First-principles data

Crystal & Symmetry & Case & Theory & Remark & Result & experiment \\
\hline
Nb2PbBaO6 & No. 123 & - & MACE-MPA-0 (machine-learned potential) & - & volume per atom 14 A^3/atom & - \\
NiPtTe2 & P-3m1 & on the lattice of PdPtTe2 & GGA-PBE & - & calculated band gap Eg 0.0 eV & - \\
Au3MnB2C2 & No. 187 & constrained to the MnRh3B2C2 lattice & GGA-PBEsol & - & DOS near EF (about ±0.2 eV) 0.345 states/eV per atom; spin polarisation in the vicinity of the Fermi level -25.31 %; largest local spin magnetic moment μ_spin 1.271 μB & - \\
ZrP2S6 & Fdd2 & - & GGA-PBEsol & - & enthalpy of formation -0.7 eV per atom & - \\
NaNbO3 & Amm2 & -1% uniaxial strain along [010] & GGA-PBEsol & - & volume per atom 12 A^3/atom & unstrained NaNbO3 (Pbcm): volume 11.88 Å³/atom (diffraction) \\
InNi4Tb7Si12 & No. 83 & - & GGA-PBE & - & enthalpy of formation -0.7 eV per atom & - \\
HfAl2BaO6 & No. 121 & - & GGA-PBEsol & - & cell length a 5.307 Å; c 7.586 Å; crystallographic density Dx 7.242 g/cm^3; average nearest-neighbor distance 2.015 Å & - \\
quartz (silicon dioxide) & No. 152 & - & rSCAN & doubtful: it includes the strain energy of another functional's geometry & enthalpy of formation -2.9 eV per atom & formation enthalpy -217 kcal/mol (α-quartz) \\